Simulation summary

HSE06 hybrid DFT gives LuCoGaO₄ (Cm) (at 12 gigapascals) a net spin moment of 0.00 μB per atom.
rVV10 gives C₄H₅NO₄S (P1̄) (+1.5% equibiaxial strain in (001)) a V/N of 10.1 A^3/atom. Measurements on unstrained C4H5NO4S (P-1) find a volume of 10.29 Å³/atom (150 K, diffraction).